Calculated properties

With optB88-vdW, we obtain for Na4AuIBrCl (P2/m, monoclinic) (remark: doubtful) a hole mass (harmonic mean over directions) of 0.760 m_e.

With mBEEF, we obtain for Cu2VTeS3 (Cm, monoclinic) (+1.5% biaxial strain in the (001) plane) a density of states within about 0.2 eV of the Fermi level of 0.534 states/eV per atom.

Calculations on SrCa2Ag (P4mm, tetragonal) with HSE06 (remark: doubtful: it includes the strain energy of another functional's geometry) yield a formation energy of -0.1 eV per atom.

In experiments on InTe (Fm-3m), the volume is 29.22 Å³/atom (diffraction). With HSE06, we obtain for rocksalt InTe a volume of 30 Å³ per atom.

Experimentally, Si0.5Ge0.5 (alloy, amorphous) has an optical gap of 1.45 eV (film, hydrogenated a-Si,Ge:H, about 50 at.% Ge, glow discharge, Tauc plot). With HSE06, we obtain for SiGe (P63mc, hexagonal) a computed band gap of 1.1 eV.

Calculations on CaMgTe2 (R-3m, rhombohedral) (-2.4% biaxial strain in the (0001) plane) with TASK yield a computed band gap of 2.8 eV.

With MACE-MPA-0 (machine-learned potential), we obtain for In2Ga2S5Se (C2, monoclinic) (-3% uniaxial strain along [100]) (remark: without LO-TO splitting) a highest zone-center phonon of 325 cm⁻¹.

With AM05, we obtain for GaSi3C3N (Pm, monoclinic) a computed smallest direct gap of 3.076 eV.